First-principles data

Ta2AlSn3 (Fmm2)
functional: r2SCAN-L
cell volume per atom: 22.3 Å³ per atom

CaCo$_{2}$Si$_{2}$ (I4/mmm, No. 139), (001) plane strained biaxially by +2.4%
functional: r²SCAN
cell volume per atom: 15.2 Å³ per atom

Bi$_{3}$SbSe$_{2}$Te$_{4}$ (R3m, No. 160)
functional: GFN1-xTB (tight binding)
cell volume per atom: 28.6 Å³ per atom

CsNa2RhCl6 (R-3), at 6 GPa
functional: LDA
cell volume per atom: 21.7 Å³ per atom

In$_{2}$SbN (P$\bar{4}$m2, No. 115)
functional: PBEsol
cell volume per atom: 23.6 Å³ per atom

Hf$_{2}$TiRu$_{3}$Fe$_{3}$Ge$_{3}$ (Imm2, No. 44)
functional: vdW-DF2
cell volume per atom: 15.0 Å³ per atom

RbK2ScBr6 (R3)
functional: r²SCAN
cell volume per atom: 37.8 Å³ per atom

Ti$_{2}$MoGe$_{2}$Si$_{4}$ (C222, No. 21)
functional: PBEsol
cell volume per atom: 14.1 Å³ per atom

Y$_{6}$TeO$_{12}$ (R$\bar{3}$, No. 148)
functional: HSE06
cell volume per atom: 13.5 Å³ per atom

RhBr3 (C2/m), at 4 GPa
functional: rVV10
cell volume per atom: 23.9 Å³ per atom

MgCuAl$_{4}$ (C2/m, No. 12)
functional: PBEsol
cell volume per atom: 16.0 Å³ per atom

MgYSn2 (P4/mmm)
functional: rMS-RPBEl
cell volume per atom: 24.8 Å³ per atom

Mg$_{3}$Ti$_{4}$Al (P4/mmm, No. 123)
functional: MACE-MPA-0 (machine-learned potential)
remark: doubtful: it relaxed to a cell whose proportions differ from the given one's by over 8%
cell volume per atom: 18.5 Å³ per atom

PbZrO$_{3}$ (Cm, No. 8)
functional: SevenNet-0 (machine-learned potential)
cell volume per atom: 15.1 Å³ per atom
observed: PbZrO3 (Pbam): volume = 14.27 Å³/atom (100 K, diffraction)

Ag$_{3}$SbS$_{2}$TeSe (P1, No. 1)
functional: PBEsol
cell volume per atom: 25.7 Å³ per atom

Ti$_{4}$Nb$_{3}$ (R$\bar{3}$m, No. 166)
functional: PBEsol
cell volume per atom: 16.9 Å³ per atom

MnCo$_{3}$Al$_{2}$ (P4/mmm, No. 123)
functional: PET-OMat-S (machine-learned potential)
cell volume per atom: 11.6 Å³ per atom

AgCd2InS4 (I-42m)
functional: HSE06
cell volume per atom: 25.2 Å³ per atom

MoWSeS$_{3}$ (Cm, No. 8)
functional: PET-OMAD-S+D3(BJ) (machine-learned potential)
cell volume per atom: 17.0 Å³ per atom

La$_{2}$Au$_{3}$Ag (Pmm2, No. 25)
functional: MACE-MPA-0 (machine-learned potential)
cell volume per atom: 24.7 Å³ per atom

NiRu$_{2}$ (P$\bar{3}$m1, No. 164)
functional: optB88-vdW
cell volume per atom: 13.0 Å³ per atom

In$_{2}$CO (I$\bar{4}$2d, No. 122)
functional: LDA
cell volume per atom: 15.9 Å³ per atom

RuLiZn$_{2}$ (Fm$\bar{3}$m, No. 225)
functional: PET-MAD-S 1.6 (machine-learned potential)
cell volume per atom: 13.3 Å³ per atom

La$_{2}$AgAl$_{7}$ (P$\bar{4}$m2, No. 115)
functional: rev-vdW-DF2
cell volume per atom: 21.0 Å³ per atom